DFT results

Task: estimate the PBEsol result for ordered Mg0.4Zn0.6O (space group R3m, no. 160) (-2.25% biaxial strain in the (11-20) plane).
Answer: c 38.53 Å, density ρ 4.653 g/cm³, average nearest-neighbor distance ⟨d_NN⟩ 1.956 Å, minimum distance from Zn to its nearest neighbors 1.958 Å, distance from Zn to its farthest first-shell neighbor 1.968 Å and strain along the (11-20) plane normal 2.189 %

Task: estimate the LDA result for MgCdZn4S6 (space group R3m) (+1% biaxial strain in the (11-20) plane).
Answer: c 57.41 Å, density ρ 4.038 g/cm³, average nearest-neighbor distance ⟨d_NN⟩ 2.329 Å, minimum distance from S to its nearest neighbors 2.299 Å, distance from S to its farthest first-shell neighbor 2.497 Å and strain along the (11-20) plane normal -0.912 %

Q: What does PBEsol give for BaMnSb2 (space group I4/mmm, no. 139) (+2.4% biaxial strain in the (100) plane)?
A: The c is 24.57 Å, the density ρ is 6.105 g/cm³, the average nearest-neighbor distance ⟨d_NN⟩ is 3.005 Å, the minimum distance from Mn to its nearest neighbors is 2.689 Å, the distance from Mn to its farthest first-shell neighbor is 2.712 Å and the strain along the (100) plane normal is -1.706 %.
As measured, unstrained BaMnSb2 (D023, I4/mmm) has a = 4.53, c = 24.34 Å.

Task: estimate the PBEsol result for 2H-AuAlO2 (space group P63/mmc, no. 194) (remark: doubtful).
Answer: c 12.28 Å

Task: estimate the PBE result for NbN (space group I41md, no. 109) (-1% biaxial strain in the (100) plane).
Answer: c 10.23 Å, density ρ 8.246 g/cm³, average nearest-neighbor distance ⟨d_NN⟩ 2.216 Å, minimum distance from N to its nearest neighbors 2.216 Å, distance from N to its farthest first-shell neighbor 2.258 Å and strain along the (100) plane normal 0.427 %
In the lab, unstrained NbN (δ, cubic, B1 (rock-salt), Fm-3m) shows a density of 8.47 g/cm³ (calculated from X-ray lattice constants).

Task: estimate the PBEsol result for Sr2TiSnO6 (space group I4/m, no. 87) (-4.5% biaxial strain in the (100) plane).
Answer: c 7.668 Å, density ρ 6.146 g/cm³, average nearest-neighbor distance ⟨d_NN⟩ 2.038 Å, minimum distance from Sn to its nearest neighbors 1.966 Å, distance from Sn to its farthest first-shell neighbor 2.045 Å and strain along the (100) plane normal 3.568 %

Task: estimate the PBEsol result for glaserite K3NaS2O8 (-1.2% biaxial strain in the (10-10) plane).
Answer: c 7.206 Å, density ρ 2.765 g/cm³, average nearest-neighbor distance ⟨d_NN⟩ 1.796 Å, minimum distance from Na to its nearest neighbors 2.330 Å, distance from Na to its farthest first-shell neighbor 2.374 Å and strain along the (10-10) plane normal 0.756 %
Experiment gives unstrained K3NaS2O8 (glaserite (aphthitalite), P-3m1) a density of 2.7 g/cm³. Experiment gives unstrained K3NaS2O8 (glaserite, P-3m1) a = 5.68, c = 7.309 Å.

Task: estimate the r2SCAN result for TlSe-type In0.5Ga0.5Se (space group I4/mcm, no. 140) (-3% biaxial strain in the (100) plane).
Answer: c 6.141 Å, density ρ 5.650 g/cm³, average nearest-neighbor distance ⟨d_NN⟩ 2.583 Å, minimum distance from Se to its nearest neighbors 2.420 Å, distance from Se to its farthest first-shell neighbor 2.420 Å and strain along the (100) plane normal 2.554 %
As measured, unstrained In0.5Ga0.5Se (I4/mcm) has a = 8.051, c = 6.317 Å (X-ray diffraction).

Q: What does PBEsol give for ordered In0.5Ga0.5Te (space group I4/mcm, no. 140) (+2.4% uniaxial strain along [001])?
A: The c is 6.839 Å, the density ρ is 6.361 g/cm³, the average nearest-neighbor distance ⟨d_NN⟩ is 2.855 Å and the minimum distance from In to its nearest neighbors is 3.420 Å.

Task: estimate the r2SCAN result for alpha-LiH2N (-3% biaxial strain in the (110) plane).
Answer: c 9.964 Å, density ρ 1.271 g/cm³, average nearest-neighbor distance ⟨d_NN⟩ 1.276 Å, minimum distance from H to its nearest neighbors 1.017 Å, distance from H to its farthest first-shell neighbor 1.020 Å and strain along the (110) plane normal 1.920 %
Measurements on unstrained LiH2N (I-4) find a = 5.037, c = 10.28 Å (diffraction). Measurements on unstrained LiH2N (tetragonal, I-4) find a density of 1.178 g/cm³.

Task: estimate the PBEsol result for Ba2SrSi6 (space group P-3m1) (+0.75% biaxial strain in the (10-10) plane).
Answer: c 15.55 Å, density ρ 4.037 g/cm³, average nearest-neighbor distance ⟨d_NN⟩ 2.688 Å, minimum distance from Sr to its nearest neighbors 3.155 Å, distance from Sr to its farthest first-shell neighbor 3.160 Å and strain along the (10-10) plane normal -0.506 %

Q: What does r2SCAN give for WRuN (space group P4/nmm, no. 129) (-1.2% uniaxial strain along [100])?
A: The c is 8.749 Å, the density ρ is 14.46 g/cm³, the average nearest-neighbor distance ⟨d_NN⟩ is 2.297 Å, the minimum distance from N to its nearest neighbors is 2.110 Å, the distance from N to its farthest first-shell neighbor is 2.226 Å and the average lateral strain is 0.363 %.